DFT results

fluoborite (Mg<sub>3</sub>(BO<sub>3</sub>)F<sub>3</sub>)
functional: r2SCAN+rVV10
volume: 10 Å³/atom
experiment: volume = 10.41 Å³/atom (diffraction)

CuPN2 (I-42d)
functional: mBJ
computed excess of the least direct gap over the band gap in mBJ: 0.21 eV

P3 Sn1 (R-3m)
functional: r2SCAN+rVV10
magnetic moment: 0.0 μB/atom

AuInSe2 (P-4m2)
functional: r2SCAN+rVV10
volume: 27 Å³/atom

Fe1 O4 Ta1 (I4<sub>1</sub>md)
functional: DFT (PBE)
largest atomic moment: 3.62 μB
magnetisation: 0.00 T
lead of parallel spins over the best other order: -223 meV per magnetic atom
experiment: Fe1 O4 Ta1 (P42/mnm): ordered moment = 2.96 μB (for Fe, 77 K)

perovskite RbMnF<sub>3</sub>
functional: r2SCAN+rVV10
density: 4.39 g/cm³
energy above competing phases: -41 meV/atom
cohesive energy: 4.43 eV/atom
experiment: density = 4.3 g/cm³ (298 K, X-ray density)

Be2 H6 Mg1 (Ibam), compare: mixture
functional: PBE against the same mixture
energy in PBE above the mixture of its competing phases: 15 meV per atom

Cr1 S1 (I4/m)
functional: HSE06+D3
formation energy: -1.1 eV/atom
experiment: Cr1 S1 (phase not stated): formation enthalpy = -155.7 kJ/mol (298 K)